Computed values

Compound  Symmetry  System  Method  Remark  Result  lab value
rhombohedral palladium silicide Pd3Si4  R-3m, No. 166  (0001) biaxial strain, ε = +1.2%  r2SCAN meta-GGA  -  strain perpendicular to the (0001) plane -0.972 %  -
cubic intermetallic WNi3  Pm-3n, No. 223  -  DFT-LDA  doubtful: it includes the strain energy of another functional's geometry  ΔE_f -0.09 eV atom⁻¹  -
Sn2BiSbSe2S3  Cm  -  DFT (PBEsol)  -  cell volume per atom 26.2 Å³/atom  -
CoSe2  C2/m  at 3 GPa  r2SCAN meta-GGA  -  cell volume per atom 16.7 Å³/atom  CoSe2 (Pa-3) at ambient pressure: volume = 16.76 Å³/atom (diffraction)
triclinic C10H7Cl2NO3S  P-1, No. 2  -  DFT-LDA  -  theoretical energy gap 2.66 eV  -
La2Cu2O5  Pbam  -0.8% biaxial strain in the (100) plane  PET-MAD-S 1.6 (machine-learned potential)  -  E(ε) − E(0) 1.160 meV per atom; mean in-plane stress σ_∥ (positive = tensile) -1.851 GPa  -
A15 V3Co  -  (110) biaxial strain, ε = +2%  r2SCAN+rVV10  -  DOS within ~0.2 eV of E_F 0.672 states/eV per atom; E(ε) − E(0) 12.08 meV per atom; mean in-plane stress σ_∥ (positive = tensile) 7.749 GPa  -
rhombohedral intermetallic PtNi  R-3m, No. 166  AFM stacking of FM (11-20) layers  DFT (PBEsol)  -  density 16.29 g/cm3; mean distance to the closest neighbouring atom 2.593 Å  -
rhombohedral Al1 As4 Ga7 P4  R3m, No. 160  -  r2SCAN meta-GGA  -  a 3.931 Å; cell length c 77.05 Å; density 4.535 g/cm3; mean distance to the closest neighbouring atom 2.387 Å  -
trigonal C1 Mo3 N2 Ti3  P31m, No. 157  lattice fixed to that of Zr3Ti3CN2  r2SCAN meta-GGA  -  mean distance to the closest neighbouring atom 2.155 Å; mean distance between the molybdenum site and the 3 closest atoms 2.189 Å  -
monoclinic Al2 Ge1 S4  C2/m, No. 12  -  r2SCAN meta-GGA  -  conduction-band effective mass 0.23 mₑ  -
tetragonal As2 Ga4 N1 P1  P-4m2, No. 115  -  HSE06 hybrid DFT  -  theoretical minimum vertical band gap 0.749 eV  -
tetragonal intermetallic Sc3Li4  I4/mmm, No. 139  -  DFT (PBEsol)  -  c33 37.72 GPa; c44 24.51 GPa; Poisson's ratio (Voigt–Reuss–Hill average) 0.247; v_L (polycrystal) 5.337 km/s; transverse elastic wave velocity in the polycrystal 3.093 km/s; Debye temperature from elastic wave velocities 372.7 K  -
orthorhombic tridymite (SiO2)  C2221  +3.6% shear strain between [001] and [100]  r2SCAN meta-GGA  -  E(ε) − E(0) 1.798 meV per atom; τ_shear 0.963 GPa  -
monoclinic lutetium tin telluride Lu4SnTe4  C2/m, No. 12  -  r2SCAN meta-GGA  -  ΔE_f -1.37 eV atom⁻¹  -
orthorhombic B1 In1 Li2 S4  Aem2, No. 39  -  SCAN+rVV10  doubtful: it includes the strain energy of another functional's geometry  ΔE_f -1.02 eV atom⁻¹  -